First-principles data

In3Au3Ca (Pmmn, No. 59)
functional: r2SCAN
average volume per atom: 22.9 Å³ per atom

Al2SiTe (I-42d)
functional: r²SCAN+rVV10
average volume per atom: 26.2 Å³ per atom

Bi2Mg2Sr (P-3m1, No. 164)
functional: r²SCAN+rVV10
average volume per atom: 31.6 Å³ per atom

wurtzite TlAs
functional: r2SCAN
average volume per atom: 30.8 Å³ per atom

La5Pt6 (Cmmm)
functional: r2SCAN
average volume per atom: 24.8 Å³ per atom

BaCoPO4F (P2_12_12_1, No. 19)
functional: r²SCAN+U
average volume per atom: 13.2 Å³ per atom
expt.: volume 13.10 Å³/atom (120 K, diffraction)

Sb4AsSe7 (P-3m1, No. 164)
functional: rev-vdW-DF2
average volume per atom: 26.3 Å³ per atom

Ti5Be3 (P4/mmm)
functional: r2SCAN
average volume per atom: 13.9 Å³ per atom

Cu2BiKS3 (P-1, No. 2)
functional: r²SCAN+rVV10
average volume per atom: 21.8 Å³ per atom

Cu6Pd12Te (R-3, No. 148)
functional: r2SCAN
average volume per atom: 14.3 Å³ per atom

Sn3Te (P4/mmm)
functional: r²SCAN+rVV10
average volume per atom: 29.5 Å³ per atom

ZnErRbSe3 (Cmcm, No. 63)
functional: r2SCAN
average volume per atom: 28.4 Å³ per atom